Calculated properties

formula & space group & case & observed & functional & remark & result \\
\hline
tetragonal Cs$_2$InCl$_5$ (cesium indium chloride) & P4/mmm & - & - & HSE06 hybrid DFT & doubtful & hole mass (harmonic mean over directions) 1.877 m_e \\
tetragonal magnesium indium selenide & I$\bar{4}$ & - & - & PBEsol0 & - & volume 28 Å³ per atom \\
monoclinic ordered BeHg$_{0.5}$Zn$_{0.5}$Te$_{0.5}$Se$_{1.5}$ & Cm & (001)-plane biaxial strain: +0.8% & - & r2SCAN meta-GGA & - & hole mass (harmonic mean over directions) 0.337 m_e; energy relative to the unstrained cell 0.921 meV/atom; mean in-plane stress, positive in tension 0.848 GPa \\
orthorhombic bismuth sulphide & - & ε_[001] = -3%, uniaxial & unstrained Bi2S3 (Pnma): volume 25.36 Å³/atom (diffraction) & r²SCAN+D3(BJ) & - & volume 25 Å³ per atom \\
triclinic CH$_3$F$_2$NOS & P$\bar{1}$ & 2 GPa & - & optB88-vdW & doubtful & hole mass (harmonic mean over directions) 5.099 m_e \\
Bi2S2Se & Immm & - & - & DFT (PBEsol) & - & elastic Debye temperature 153.1 K \\
SrGaSiH & P3m1 & +2.4% biaxial strain in the (10-10) plane & - & PET-MAD-S 1.6+D3(BJ) (machine-learned potential) & without LO-TO splitting & highest zone-center phonon frequency 1084 cm⁻¹ \\
monoclinic ordered Si$_{1.5}$Ge$_{0.5}$C & Cm & (001)-plane biaxial strain: +1.5% & - & DFT (PBEsol) & - & density of states within about 0.4 eV of the Fermi level 0.137 states/eV per atom; energy relative to the unstrained cell 4.507 meV/atom; mean in-plane stress, positive in tension 3.814 GPa \\
Ta2MoPd9 & P4/mmm & - & - & EAM (force field) & - & volume 16 Å³ per atom \\
rhombohedral ordered Na$_{0.25}$Li$_{0.75}$AuBr$_2$ & R$\bar{3}$m & (0001)-plane biaxial strain: +1.2% & - & HSE06 hybrid DFT & - & lattice constant a 8.532 Å; lattice constant c 22.81 Å; density 5.097 g/cm³; mean distance to the nearest neighbour 2.510 Å; shortest distance from Li to its first shell of neighbours 2.776 Å; longest distance from Li to its first shell of neighbours 2.830 Å \\
tetragonal Mn-Au-In compound MnAu$_4$In$_3$ & I4/mmm & - & - & DFT (PBEsol) & - & density of states within about 0.2 eV of the Fermi level 0.367 states/eV per atom; spin polarisation near the Fermi level -25.84 %; largest spin moment on one atom 3.826 μB; magnetocrystalline anisotropy (positive for an easy axis) -0.049 meV/atom; magnetocrystalline anisotropy per volume (positive for an easy axis) -0.427 MJ/m³; orbital moment of the most magnetic element -0.025 μB \\
Ga3Al2N2As3 & Cm & - & - & SevenNet-0 (machine-learned potential) & without LO-TO splitting & highest zone-center phonon frequency 520 cm⁻¹ \\
monoclinic La$_3$Sn$_4$Ge$_2$ (lanthanum tin germanide) & C2/m & - & - & DFT (PBEsol) & - & density of states within about 0.2 eV of the Fermi level 0.531 states/eV per atom; shear modulus (Hill average) 29.38 GPa; Young's modulus (Hill average) 76.08 GPa; Poisson's ratio (Hill average) 0.295; longitudinal speed of sound in a polycrystal 3.761 km/s; transverse speed of sound in a polycrystal 2.029 km/s \\
Pb3STeSe & #12 & +1.2% isotropic strain within the (100) plane & - & AM05 & - & mean electron effective mass 0.13 electron masses \\
tetragonal Mg-Pd-Al compound MgPd$_5$Al$_4$ & P4/mmm & - & - & PET-OMAD-S (machine-learned potential) & - & lowest optical phonon at the zone centre (negative if imaginary) 59.16 cm⁻¹ \\
tetragonal Sr$_2$ZrNi$_3$Sb$_4$ (strontium zirconium nickel antimonide) & P$\bar{4}$m2 & - & - & HISS & - & computed band gap 0.0 eV \\
rhombohedral Ca$_2$AuP (calcium gold phosphide) & R3m & - & - & HSE06 hybrid DFT & - & computed band gap 0.9 eV \\
tetragonal Mn$_2$Cu$_9$Sb (manganese copper antimonide) & P4/mmm & - & - & DFT (PBEsol) & - & volume 13 Å³ per atom \\
rhombohedral SiCl$_3$ & R$\bar{3}$ & 1.5 GPa & - & HSE06+D3 & - & lattice constant a 6.044 Å; lattice constant c 20.19 Å; density 2.096 g/cm³; mean distance to the nearest neighbour 2.021 Å; shortest distance from Cl to its first shell of neighbours 2.021 Å; longest distance from Cl to its first shell of neighbours 2.021 Å \\
trigonal Ag-La-Pt-Al compound AgLaPt$_2$Al$_2$ & P$\bar{3}$m1 & - & - & SCAN+rVV10 & - & formation energy -1.1 eV per atom \\
LiCuPb2Cl6 & R3 & - & - & DFT (PBEsol) & - & median energy of the optical transitions 6.218 eV \\
cubic Pu-Co compound PuCo$_2$ & Fd$\bar{3}$m & - & - & DFT-LDA & doubtful & density of states within about 0.2 eV of the Fermi level 2.312 states/eV per atom; spin polarisation near the Fermi level 68.94 %; largest spin moment on one atom 4.099 μB \\
triclinic ordered CdMnS$_{0.5}$Se$_{1.5}$ & P1 & - & - & PET-OMat-S+D3(BJ) (machine-learned potential) & - & volume 26 Å³ per atom \\
tetragonal Ti-V-Cr compound TiV$_5$Cr$_2$ & I4/mmm & - & - & MACE-MPA-0 (machine-learned potential) & - & volume 13 Å³ per atom \\
cubic La$_6$C$_2$SnSb & Fm$\bar{3}$m & - & - & HSE06 hybrid DFT & - & Poisson's ratio (Hill average) 0.223; longitudinal speed of sound in a polycrystal 4.458 km/s; transverse speed of sound in a polycrystal 2.663 km/s; elastic Debye temperature 288.8 K \\
monoclinic RuTaO$_4$ (ruthenium tantalum oxide) & P2/c & - & - & HSE06 hybrid DFT & doubtful: it includes the strain energy of another functional's geometry & formation energy -2.1 eV per atom \\
α-plutonium disilicide & - & - & - & v2-sregTM & not the ground state & density of states within about 0.2 eV of the Fermi level 2.258 states/eV per atom; spin polarisation near the Fermi level 77.68 %; largest spin moment on one atom 5.084 μB \\
hexagonal scandium monotelluride & P6$_3$/mmc & (10$\bar{1}$0)-plane biaxial strain: +1.5% & unstrained ScTe (P63/mmc): volume 24.71 Å³/atom (293 K, diffraction) & HISS & - & volume 25 Å³ per atom \\
tetragonal Lu-Ni-Ga compound LuNiGa$_5$ & P4/mmm & - & - & optB86b-vdW & - & density of states within about 0.2 eV of the Fermi level 0.380 states/eV per atom \\
monoclinic Ir$_2$PtCoGe$_2$Si$_6$ & Pm & (001)-plane biaxial strain: -1% & - & r2SCAN meta-GGA & - & volume 15 Å³ per atom \\
orthorhombic Sc-Ta-Co compound Sc$_2$TaCo & Imm2 & - & - & PET-OMAD-S (machine-learned potential) & - & volume 18 Å³ per atom \\
orthorhombic Fe-Pt-Zn compound FePt$_2$Zn & Pmmm & magnetic moments in a 120° spiral & - & DFT-LDA & - & net magnetic moment 0.0 μB per atom \\